According to PBEsol, monoclinic Ca2Pd2In in C2/c has a heat of formation of -0.71 eV/atom. According to PET-OMat-S (machine-learned potential), MnGe in P213 has a heat of formation of -0.15 eV/atom. At the optB86b-vdW level, orthorhombic InGaSe2 in Pmn2_1 (remark: doubtful: it includes the strain energy of another functional's geometry) shows a heat of formation of -0.46 eV/atom. At the PBE level, orthorhombic ZrV2Si6 in C222 shows a heat of formation of -0.44 eV/atom. At the optB88-vdW level, VSnS4 in P2/m (remark: doubtful: it includes the strain energy of another functional's geometry) shows a heat of formation of -0.70 eV/atom. According to PBEsol, trigonal Ta2NbC3 in P-3m1 has a heat of formation of -0.67 eV/atom. According to PBEsol, rhombohedral ScInGa2O6 in R3 has a heat of formation of -2.26 eV/atom. According to PBEsol+D3(BJ), tetragonal SnSiO4 in P-42_1m (remark: doubtful: it includes the strain energy of another functional's geometry) has a heat of formation of -2.23 eV/atom. At the PBEsol level, KNaF2 in R-3m shows a heat of formation of -2.69 eV/atom. According to revPBE, trigonal HfTi2C3 in P-3m1 (remark: doubtful: it includes the strain energy of another functional's geometry) has a heat of formation of -0.90 eV/atom. According to PBEsol, epsilon-FeSi in P213 has a heat of formation of -0.61 eV/atom. Experimentally, FeSi (P213) has a formation enthalpy of -80.4 kJ/mol (298 K). According to PBE, wurtzite BN has a heat of formation of -1.16 eV/atom. As measured, it has a formation enthalpy of -263.2 kJ/mol (powder, 298.15 K, fluorine bomb calorimetry). According to PBEsol, a 2D slab of Mo2WTe6 has a heat of formation of -0.21 eV/atom. According to PET-OMat-S (machine-learned potential), monoclinic HfTa2C3 in P2/m has a heat of formation of -0.79 eV/atom. At the LDA level, rhombohedral ScGaO3 in R3c (remark: doubtful: it includes the strain energy of another functional's geometry) shows a heat of formation of -3.02 eV/atom. According to PBE, trigonal MgCd3Se2Te2 in P3m1 has a heat of formation of -0.67 eV/atom. At the PBEsol level, orthorhombic Hf2GaSi in Pmn2_1 shows a heat of formation of -0.75 eV/atom. At the PET-OMat-S (machine-learned potential) level, TlSe-type TlInTe2 shows a heat of formation of -0.39 eV/atom. At the PET-OMAD-S (machine-learned potential) level, orthorhombic Cs2Au2Br3Cl3 in Fmm2 shows a heat of formation of -1.04 eV/atom. According to LDA, trigonal AlBCO in P3m1 (remark: doubtful: it includes the strain energy of another functional's geometry) has a heat of formation of -1.25 eV/atom. According to r2SCAN, a 2D slab of Ta3MoSe5S3 (remark: doubtful: it includes the strain energy of another functional's geometry) has a heat of formation of -0.96 eV/atom. At the PBE level, Li3GaAl2O6 in C2/m shows a heat of formation of -2.50 eV/atom. At the PET-OMat-S (machine-learned potential) level, monoclinic Ta2PdS6 in C2/m (remark: doubtful: it includes the strain energy of another functional's geometry) shows a heat of formation of -0.84 eV/atom. At the PBEsol level, rocksalt BaO shows a heat of formation of -2.56 eV/atom. As measured, it has a formation enthalpy of -553.5 kJ/mol (NaCl type, 298 K).